{"formula": "TaWRuNi5", "sg": "Amm2", "xc": "MACE-MPA-0 (machine-learned potential)", "E_form [eV atom⁻¹]": -0.19}
{"formula": "Ba2LaAcO4Br2", "sg": "Amm2", "xc": "r2SCAN+rVV10", "computed E_gap [eV]": 3.62}
{"formula": "C4H10N2O2", "sg": "Pnma", "xc": "HSE06+D3", "mean atomic volume [Å³ per atom]": 9.4, "expt.": "volume = 10.03 Å³/atom (293 K, diffraction)"}
{"formula": "ScZr2Rh4Zn", "sg": "R-3m", "case": "+3% biaxial strain in the (11-20) plane", "xc": "DFT-PBEsol", "mean atomic volume [Å³ per atom]": 16.4}